1. tetragonal Hf$_4$Rh$_3$Zn in #139: PBEsol V/N 17.2 Å^3/atom
2. monoclinic Ta$_3$NbW$_8$ in #8: PET-OMAD-S (machine-learned potential) V/N 16.3 Å^3/atom
3. rhombohedral SrRh$_2$Zn in #166: r2SCAN+D3(BJ)-ATM V/N 21.9 Å^3/atom
4. Hg4SeS3 in Pm: PET-OMat-S+D3(BJ) (machine-learned potential) V/N 25.0 Å^3/atom
5. tetragonal NbNi$_2$Si$_2$ in #139: PET-OMat-S (machine-learned potential) V/N 13.0 Å^3/atom
6. Rb3Ag3As2 in R-3m: HSE06 V/N 31.0 Å^3/atom
7. trigonal V$_4$In$_2$CN in #164: r2SCAN V/N 13.1 Å^3/atom
8. W2Ru4IrPt in Amm2: r2SCAN V/N 14.2 Å^3/atom
9. triclinic MgLa$_2$FeSeS$_5$ in #1: MACE-MPA-0 (machine-learned potential) V/N 21.3 Å^3/atom
10. monoclinic In$_2$TaNbO$_8$ in #3: r2SCAN V/N 12.1 Å^3/atom
11. Y2ZrAs3 in I4/mmm: PBEsol V/N 22.2 Å^3/atom
12. trigonal zirconium molybdate in #164: PET-OMat-S+D3(BJ) (machine-learned potential) V/N 16.6 Å^3/atom; vs experiment: ZrMo2O8 (C2/c): volume 13.00 Å³/atom (diffraction)
13. trigonal Co$_2$AlGe$_2$ in #164: PET-OMat-S (machine-learned potential) V/N 13.7 Å^3/atom
14. AsPN2F4 in Cm: rVV10 V/N 14.4 Å^3/atom
15. Hf2MnRh in Fm-3m: CHGNet 0.3.0 (machine-learned potential) V/N 16.6 Å^3/atom
16. monoclinic Ta$_5$Mo in #12: r2SCAN V/N 17.6 Å^3/atom
17. tetragonal RbTl$_2$TaSe$_4$ in #121: PET-OMat-S (machine-learned potential) V/N 34.7 Å^3/atom
18. monoclinic Sn$_5$Si$_3$C$_4$Ge$_4$ in #8: PBEsol V/N 18.9 Å^3/atom
19. rhombohedral Y$_5$Sc$_3$P$_8$ in #166: HSE06 V/N 21.2 Å^3/atom
20. AlCl3 in R-3: PET-OMat-S+D3(BJ) (machine-learned potential) V/N 22.3 Å^3/atom; vs experiment: AlCl3 (C2/m): volume 22.09 Å³/atom (diffraction)
21. rhombohedral Sn$_2$Si$_7$C in #160: r2SCAN V/N 20.6 Å^3/atom
22. cubic perovskite CsCdBr3 in Pm-3m: r2SCAN V/N 34.1 Å^3/atom; vs experiment: volume 30.28 Å³/atom (diffraction)
23. monoclinic Ca$_2$Zn$_2$AsPH$_2$ in #8: PET-OMat-S (machine-learned potential) V/N 17.6 Å^3/atom
24. tetragonal PtCd$_4$ in #87: r2SCAN V/N 18.9 Å^3/atom
25. orthorhombic CsRb$_3$Cd$_2$Sn$_2$Te$_8$ in #16: PBEsol V/N 35.8 Å^3/atom
26. orthorhombic Mg$_3$PdCu in #63: PBEsol V/N 16.7 Å^3/atom
27. hexagonal CoAl$_3$ in #194: r2SCAN+rVV10 V/N 13.7 Å^3/atom
28. Sr2Bi2O2Se3 in C2/m: PET-OMAD-S (machine-learned potential) V/N 23.9 Å^3/atom; vs experiment: Sr2Bi2O2Se3 (P21/c): volume 24.33 Å³/atom (295 K, diffraction)
29. orthorhombic lithium metazirconate in #65: r2SCAN V/N 10.7 Å^3/atom
30. tetragonal V$_2$WPd$_{12}$ in #87: PBEsol V/N 14.3 Å^3/atom
31. trigonal Mg$_5$CdSSe$_5$ in #157: SevenNet-0 (machine-learned potential) V/N 26.8 Å^3/atom
32. monoclinic Ge$_5$Si in #4: HSE06 V/N 20.2 Å^3/atom